Calculated properties

C22H18CuN2O18Yb2 [P-1] by HSE06 -> theoretical monolayer band gap 4.01 eV
Al2TeSe2 [I41md], F on Se's site, in the growth that favours it most by r²SCAN+rVV10 with HSE06 band edges -> formation energy (charge +1, Fermi level at VBM) -0.07 eV, formation energy (charge 0, Fermi level at VBM) 2.11 eV, formation energy (charge -1, Fermi level at VBM) 3.59 eV
A-type lanthanum(III) oxide, N(O)-v(La) pair by r2SCAN (remark: the host may rearrange around N_O–v_La(0)) -> metastable acceptor level (0/-) above Ev 2.05 eV
WTaTe4 [Cm] by r²SCAN+rVV10 -> out-of-plane distance between a layer's outermost nuclei 4.27 angstrom, bulk layer spacing d 6.82 angstrom, d_min (interlayer, atom to atom) 3.77 angstrom
LaSbS(101) surface [P4/nmm], top layer S, then Sb by r²SCAN+rVV10 -> surface energy 0.79 J m-2
Ga3PdRu2(010) surface [Cmmm], top layer Ga, then Ru by r2SCAN -> work function Φ 4.74 eV
AgMn(PO4)2 [C2/m] by r2SCAN -> total magnetic moment per atom 0.00 μ_B/atom
Y2SiO5 [P21/c], interstitial O by DD-RSH-CAM -> double donor level (2+/+) above Ev 1.54 eV, double donor level (2+/+) below Ec 6.64 eV, donor level (+/0) above Ev 2.00 eV, donor level (+/0) below Ec 6.18 eV, transition level (0/2-) above Ev 4.19 eV, transition level (0/2-) below Ec 3.99 eV
Sn3YLa12(100) surface [P4/mmm], top layer La4YSn3, then 8 La and, on the other side, top layer 8 La, then La4YSn3 by r2SCAN -> average surface energy 0.76 J m-2, average isotropic surface stress (positive = tensile) 1.1 N/m
Sr3Ga2O6 [I4/mmm], N on O's site, site 8g at 0 0.5 0.08 by r²SCAN with HSE06 band edges -> 0–0 transition energy for hole capture starting from charge state -1 2.15 eV, relaxation energy for hole capture in charge state -1 0.94 eV, average vibrational quantum for hole capture by a center of charge -1 50 meV, lower-bound Huang-Rhys factor for capture of a hole by the defect with charge -1 19.0, crossing-point barrier for nonradiative multiphonon hole capture by the center in charge state -1 0.38 eV, emission peak energy for radiative hole capture in charge state -1 1.20 eV
HfNb3O6 [R-3], Nb vacancy by r²SCAN with HSE06 band edges (remark: further charges may be stable) -> number of unpaired electrons per defect of charge +1 0.00, number of unpaired electrons per defect of charge 0 1, number of unpaired electrons per defect of charge -1 2, number of unpaired electrons per defect of charge -2 1, number of unpaired electrons per defect of charge -3 0.00
4H-silicon carbide, v(C)-H(i) pair by HSE06 -> total magnetic moment in charge state +3 0 μ_B, total magnetic moment in charge state +1 0 μ_B, total magnetic moment in charge state 0 1 μ_B, total magnetic moment in charge state -1 0 μ_B
TaBa2N3 [C2/c], v(Ta)^0 defect, in the tantalum-rich limit by r2SCAN -> ΔEf 6.97 eV
La2OSeF2 [R-3m], Br(Se) defect, in the growth regime where the defect forms most readily by r²SCAN with HSE06 band edges (remark: further charges may be stable) -> ΔHf (EF = E_VBM + Eg/2) -0.40 eV
CuPt-ordered GaInP2, P(Ga) defect, in the growth regime where the defect forms most readily by r²SCAN with HSE06 band edges -> ΔHf (EF = E_VBM + Eg/2) 1.79 eV
PbIBr (lead bromide iodide) [Pnma], Tl(Pb) defect by r²SCAN+rVV10 with HSE06 band edges -> donor level (+/0) above Ev 0.45 eV, donor level (+/0) below Ec 2.81 eV, acceptor level (0/-) above Ev 0.54 eV, acceptor level (0/-) below Ec 2.72 eV
Ga2Cu2Se3S [C2], v(Se) defect, Wyckoff 2a (0, 0.74, 0), at the chemical potential limit that most favors the defect by r²SCAN with HSE06 band edges (remark: further charges may be stable) -> formation energy (charge +2, Fermi level at VBM) 1.51 eV, formation energy (charge +1, Fermi level at VBM) 2.57 eV, formation energy (charge 0, Fermi level at VBM) 1.86 eV, formation energy (charge -1, Fermi level at VBM) 3.27 eV, formation energy (charge -2, Fermi level at VBM) 4.54 eV
BiMg2O6P(010) surface [Cmcm], top layer half a layer of O, then BiMg2, from the bulk band edges by HSE06 -> electron affinity (EA) 0.59 eV
Mg2SnGeP4 [I-4], (001) surface, ending in half a plane of P over MgGe and, on the other side, ending in half a plane of P over MgSn by r2SCAN -> average surface energy 0.91 J m-2, height of occupied surface states above the valence-band maximum (VBM) 0.63 eV, bulk CBM minus lowest unoccupied surface-state energy 0.75 eV, average isotropic surface stress (positive = tensile) 1.1 N/m
LiRb5O2Te [P4/mmm], H(i) defect by r²SCAN+rVV10 with HSE06 band edges -> transition level (+/-) above Ev 1.70 eV, transition level (+/-) below Ec 0.26 eV
B19 PtV(100) surface [Pmma], top layer PtV, then PtV by r2SCAN -> vertical relaxation of surface vanadium (negative towards the centre of the slab) -0.04 angstrom, vertical relaxation of surface platinum (negative towards the centre of the slab) -0.02 angstrom
ZnTe (zinc telluride) [P6422], (10-12) facet, top layer ZnTe, then ZnTe and ZnTe, from the bulk band edges by r²SCAN+rVV10 -> VBM depth below vacuum 5.33 eV; vs expt.: ZnTe (phase not stated): ionisation energy 5.76 eV (photothreshold)
SrZn2As2 [P-3m1], (10-12) surface, ending in As over Zn, from the bulk band edges by HSE06 -> VBM depth below vacuum 4.46 eV
Nd2O2Se [P-3m1] by r2SCAN -> average volume per atom 19.6 Å^3/atom; vs expt.: volume 19.12 Å³/atom (diffraction)